Calculated properties

Calculations on an ultrathin sheet of Br2La (biaxial in-plane strain ε = +2%) with PBE yield a density of states within about 0.2 eV of the Fermi level of 1.566 states/eV per atom, an energy relative to the unstrained cell of 4.615 meV/atom and a mean in-plane stress, positive in tension of 0.703 N/m.
With rev-vdW-DF2, we obtain for zinc-blende TeZn a volume of 29.5 Å³ per atom. In the lab, TeZn (F-43m) shows a volume of 28.22 Å³/atom (diffraction).
With r2SCAN, we obtain for HfTiV2O8 [Pm] (+2.4% biaxial strain in the (010) plane) (remark: doubtful: it includes the strain energy of another functional's geometry) an energy relative to the unstrained cell of 6.520 meV/atom.
With PBE, we obtain for zincite (OZn) an elastic Debye temperature of 397.8 K. When OZn (P63mc) is measured, the Debye temperature is 416 K.
With PBEsol, we obtain for AlCoMnNb [F-43m] a lowest optical phonon at the zone centre (negative if imaginary) of 221.1 cm⁻¹.
With PET-MAD-S 1.6 (machine-learned potential), we obtain for GeMoSi3Ti3 [Pm] an energy of formation of -0.41 eV per atom.
Calculations on MnO6Sr2V [P4/mmm] with PBEsol yield a net moment of 0.30 μB per atom.
With MACE-MPA-0 (machine-learned potential), we obtain for Hf2N3Nb [I4/mmm] (ε = +2.4% along [001], all other strain components zero) an energy relative to the unstrained cell of 9.548 meV/atom and a uniaxial stress, positive in tension of 10.49 GPa.
Calculations on Cu4Pt [Immm] with PBEsol yield a lattice constant a of 2.664 Å, a lattice constant b of 3.521 Å, a lattice constant c of 12.98 Å, a density of 12.26 g/cm³, a mean distance to the nearest neighbour of 2.511 Å and a shortest distance from Pt to its first shell of neighbours of 2.603 Å.
Calculations on GeN4SnZn2 [Pc] with PBE+D3(BJ) yield a mean electron mass of 0.11 electron masses.
Calculations on NRu2 [R-3m] with r2SCAN yield a computed band gap of 0.00 eV.
With PBE, we obtain for Cr3Ga [Pm-3n] a density of states within about 0.2 eV of the Fermi level of 0.669 states/eV per atom.